Crystal, Space group, System, Functional, Remark, Result, observed
HfZrC2(10-14) surface, "R-3m, No. 166", -, r2SCAN, "on (10−14), O next to Hf, H to C", r²SCAN co-adsorption energy of adjacent H2O fragments -1.16 eV, -
Zr3AsTe3, "P21/m, No. 11", -, PBEsol, -, calculated VBM–CBM gap 0.00 eV, -
Ba3SiS5, "Pnma, No. 62", -, r²SCAN+rVV10, -, volumetric mass density 4.12 g/cc; signed distance to the hull of all other phases (positive above) -18 meV/atom; cohesion energy 5.04 eV atom⁻¹, density = 4.04 g/cm³ (X-ray diffraction)
Ba2Ga6O11(0 0 1) surface, "Pnnm, No. 58", -, r2SCAN, may be polar, γ_surf 1.35 J/m^2, -
ferberite (iron tungstate), "P2/c, No. 13", -, HSE06, -, formation enthalpy -2.00 eV atom⁻¹, "formation enthalpy = -1155 kJ/mol, or -1.9951 eV/atom (298 K)"
In10Sn6S21, "P1, No. 1", -, r2SCAN, -, magnetization M 0.00 μ_B/atom, -
full-Heusler Co2FeGa, -, -, r2SCAN, -, formation enthalpy -0.25 eV atom⁻¹, "formation enthalpy = -103 kJ/mol (give or take 0.027, at 298 K, by direct synthesis calorimetry)"
Y4O4S3, "Amm2, No. 38", -, HSE06, -, "minimum vertical separation between the two lowest conduction bands near the CBM (HSE06, up to 5 eV) 0.89 eV", -
GdB2O4(OH), P21, -, "r²SCAN+U ΔSCF, scaled to measurement", -, "estimated E_abs (Ce³⁺, lowest 4f→5d) 3.61 eV", -
RbFe2P2, I4/mmm, interstitial Cu, r2SCAN, -, ΔV on adding one Cu atom 6.0 Å³; Δμ_tot of the cell upon incorporation of a single Cu atom 0.00 μB, -
Pd3Te2, "Cmcm, No. 63", -, PBEsol, -, volumetric mass density 9.95 g/cc; signed distance to the hull of all other phases (positive above) 39 meV/atom; electronic DOS g(EF) 0.55 per eV per atom, "density = 9.87 g/cm³ (Rh3Te2 type, X-ray density, X-ray diffraction)"
MnFeSi2, P21, -, r2SCAN, -, shear modulus 119 GPa; E-modulus 295 GPa, -
In2WO6, P212121, interstitial Fe, "the study of a defect (r²SCAN, against HSE06's band edges)", -, defect formation enthalpy at mid-gap EF under the growth conditions most favourable to the defect -1.05 eV; interstitial formation energy at mid-gap (elemental reference) -1.84 eV, -
KCaPt6B2(0001) surface, "P6/mmm, No. 191", -, r²SCAN+rVV10, -, work function 3.10 eV, -
CuIn2Se3Br, "Cm, No. 8", -, HSE06, -, calculated VBM–CBM gap 1.23 eV, -
Pd8Ge2As, C2/m, (100) surface, r2SCAN, -, γ_surf 1.32 J/m^2, -